DFT results

TiSi2-type Al2Ru by TASK -> theoretical Eg^dir 1.465 eV
InCsTe2 (space group No. 119) by HSE06 hybrid DFT -> theoretical Eg^dir 1.497 eV
NbAg3Se2Te2 (space group No. 35) by HSE06 hybrid DFT -> theoretical Eg^dir 2.238 eV, harmonic average of the effective mass of holes over crystal directions 0.519 m0, shear modulus (VRH average) 10.23 GPa, Hill-averaged Young's modulus 26.07 GPa, Voigt-Reuss-Hill Poisson ratio ν_VRH 0.274, longitudinal sound velocity vl (polycrystalline) 2.485 km/s
ordered Sn0.125Si0.875 (space group No. 115), +2.4% isotropic strain within the (001) plane by TASK -> theoretical Eg^dir 0.621 eV
CdKSbCl6 (space group No. 149), under biaxial strain of -3% in the (0001) plane, other dimensions fixed by HSE06 hybrid DFT -> theoretical Eg^dir 4.306 eV, strain energy 9.164 meV/atom, average in-plane stress (σxx + σyy)/2 (tensile > 0) -1.637 GPa
ScIn2AlN4 (space group R-3m), +3.6% biaxial strain in the (0001) plane, other dimensions held by OFR2 -> theoretical Eg^dir 1.411 eV
tetragonal LaSeF by r2SCAN meta-GGA -> theoretical Eg^dir 1.650 eV [expt.: band gap 2.2 eV]
ordered In0.5Ga0.5P0.75Sb0.25 (space group No. 35) by r2SCAN+rVV10 -> theoretical Eg^dir 0.375 eV
InAl3N4 (space group P3m1) by HLE17 -> theoretical Eg^dir 1.828 eV
MgRb2CsBr5 (space group No. 71), under biaxial strain of +1.5% in the (100) plane, other dimensions fixed by PBEsol+D3(BJ) -> theoretical Eg^dir 3.692 eV
LaKS2 (space group No. 166), -1.5% strain applied along the [1-100] axis by HSE06 hybrid DFT -> theoretical Eg^dir 3.759 eV, strain energy 1.440 meV/atom, uniaxial stress (tension positive) -1.055 GPa
ordered Cd0.75Zn0.25S (space group No. 156) by HSE06 hybrid DFT -> theoretical Eg^dir 2.329 eV
In3AlSb4 (space group P3m1) by r2SCAN meta-GGA -> theoretical Eg^dir 0.414 eV
MoO3-II (space group P21/m), +3% biaxial strain in the (001) plane by r2SCAN+rVV10 -> theoretical Eg^dir 3.414 eV [expt.: MoO3 (orthorhombic alpha-MoO3, Pnma): smallest direct gap 3.2 eV (nanostructure, diffuse reflectance spectroscopy)]
BiScCa2O6 (space group No. 148) by optPBE-vdW -> theoretical Eg^dir 2.210 eV
CdMg5O6 (space group No. 187) by DFT (PBEsol) -> theoretical Eg^dir 1.740 eV